Calculated properties

Within DFT-HSE06, Cd2Si2AsSb3 (space group C2) is found to have a mean atomic volume of 28.6 Å³ per atom. Within DFT-r2SCAN, La2H2Te2SeS (space group Pm) is found to have a mean atomic volume of 27.2 Å³ per atom. TaRh2 (space group Cmcm) was studied in DFT-r2SCAN, where its mean atomic volume equals 15.0 Å³ per atom. ScHfNi (space group P4/nmm) was studied in PET-OMat-S (machine-learned potential), where its mean atomic volume equals 19.9 Å³ per atom. WNbGe2 (space group P-6m2) was studied in PET-OMAD-S (machine-learned potential), where its mean atomic volume equals 16.2 Å³ per atom. K2CdCl2Br2 (space group I4/mmm) was studied in DFT-PBEsol, where its mean atomic volume equals 31.0 Å³ per atom. Ta2Mo4CrWN4 (space group I4mm) was studied in DFT-PBEsol, where its mean atomic volume equals 11.8 Å³ per atom. BaMgAsCl (space group P4/nmm) was studied in DFT-HSE06, where its mean atomic volume equals 27.7 Å³ per atom. Within DFT-r2SCAN, Ba3Ti2S7 (space group I4/mmm) is found to have a mean atomic volume of 24.3 Å³ per atom. Within DFT-PBEsol, SrIn5Pd2 (space group Immm) is found to have a mean atomic volume of 23.0 Å³ per atom. Within DFT-PBEsol, CoSi2 (space group I4/mcm) (at 1.5 gigapascals) is found to have a mean atomic volume of 11.7 Å³ per atom. In the lab, CoSi2 (Fm-3m) at ambient pressure shows a volume of 12.87 Å³/atom (diffraction). Zr2NbPd (space group P4/mmm) was studied in r2SCAN-L, where its mean atomic volume equals 19.5 Å³ per atom. Within DFT-PBEsol, ordered AlP0.25As0.5Sb0.25 (space group R3m) (ε_[0001] = +3%, uniaxial) is found to have a mean atomic volume of 24.2 Å³ per atom. Within DFT-PBEsol, NbPt (space group Amm2) (+1% uniaxial strain along [001]) is found to have a mean atomic volume of 16.2 Å³ per atom. W2HfSi2C5 (space group P3m1) was studied in DFT-HSE06, where its mean atomic volume equals 12.4 Å³ per atom. Ba2SrO3 (space group Cmcm) was studied in DFT-PBEsol, where its mean atomic volume equals 18.7 Å³ per atom. GaAlB3N5 (space group R3m) (at 10 GPa) was studied in DFT-PBEsol, where its mean atomic volume equals 7.6 Å³ per atom. Within HISS, Co2NiAl3 (space group P4/mmm) is found to have a mean atomic volume of 11.2 Å³ per atom. Within DFT-PBEsol, PdRh2 (space group I4/mmm) is found to have a mean atomic volume of 13.9 Å³ per atom. SrNiAlGe2 (space group I4mm) was studied in BEEF-vdW, where its mean atomic volume equals 19.8 Å³ per atom. Within HSEsol, Nb10SnPb (space group C2/m) (-0.75% uniaxial strain along [100]) is found to have a mean atomic volume of 18.0 Å³ per atom. Co2AlSi (space group P4/mmm) was studied in DFT-r2SCAN, where its mean atomic volume equals 10.8 Å³ per atom. Within DFT-r2SCAN, Sr2CuPbTe4 (space group P2/m) is found to have a mean atomic volume of 33.9 Å³ per atom. Within PET-OMat-S (machine-learned potential), ZrNbGe2O8 (space group Immm) (at 5 gigapascals) is found to have a mean atomic volume of 11.0 Å³ per atom. Within DFT-r2SCAN, ordered SrAgP0.5As0.5 (space group Amm2) is found to have a mean atomic volume of 24.1 Å³ per atom. Within DFT (LDA), Ba2CdH6 (space group Fm-3m) is found to have a mean atomic volume of 13.9 Å³ per atom. Within r2SCAN+D3(BJ)-ATM, MgAl2Se4 (space group I-42m) is found to have a mean atomic volume of 24.9 Å³ per atom. BaTlSCl (space group R3m) was studied in optPBE-vdW, where its mean atomic volume equals 35.0 Å³ per atom. rock-salt GeC (space group Fm-3m) was studied in PET-OMat-S (machine-learned potential), where its mean atomic volume equals 10.5 Å³ per atom. MgSnTe (space group F-43m) was studied in PET-MAD-S 1.6 (machine-learned potential), where its mean atomic volume equals 31.8 Å³ per atom. Hf3TiIn (space group Imm2) was studied in DFT-PBEsol, where its mean atomic volume equals 20.5 Å³ per atom. In2CuSn (space group Pm) was studied in rev-vdW-DF2, where its mean atomic volume equals 23.4 Å³ per atom.